Calculated properties

copper thallium oxide (CuTlO$_{2}$) (R$\bar{3}$m, #166) / HSE06 / calculated band gap: 0.00 eV
ordered AlP$_{0.25}$As$_{0.75}$ (Amm2, #38), -2.4% biaxial strain in the (001) plane, other dimensions held / HSE06 / calculated band gap: 1.88 eV
sodium strontium calcium phosphide (Na$_{5}$SrCaP$_{3}$) (I$\bar{4}$m2, #119) / PBE / calculated band gap: 0.65 eV
lead silicide (Pb$_{3}$Si$_{7}$) (R3m, #160) / PBEsol / calculated band gap: 0.00 eV
YFO (P6$_{3}$/mmc, #194), +3% biaxial strain in the (0001) plane / PBEsol (remark: not the ground state) / calculated band gap: 0.00 eV; vs lab value: unstrained YFeO3 (Pnma): band gap 2.6 eV
Si7C4Ge3 (Cm), +3% uniaxial strain along [001], other dimensions held / PBE+D3 / calculated band gap: 0.00 eV
iridium cobalt silicide (IrCo$_{3}$Si$_{4}$) (R3, #146), -2% biaxial strain in the (0001) plane / r2SCAN / calculated band gap: 0.00 eV
PbFCl-type neodymium oxide chloride, +0.5% uniaxial strain along [100] / PBEsol / calculated band gap: 0.00 eV; vs lab value: NdOCl (P4/nmm): band gap 4.57 eV (nanostructure)
PbMgSeTe (P3m1, #156), on the lattice of PbCdSeTe / PBEsol / calculated band gap: 0.99 eV
ReCuZnAl intermetallic (P4mm, #99), at 8 GPa / RPBE / calculated band gap: 0.00 eV
strontium hafnium titanium oxide (Sr$_{3}$HfTiO$_{7}$) (I4mm, #107), +1.2% biaxial strain in the (001) plane / LDA / calculated band gap: 1.73 eV
InGaSeTe (P$\bar{3}$m1, #164), +2% biaxial strain in the (0001) plane, other dimensions held / r²SCAN+rVV10 / calculated band gap: 0.19 eV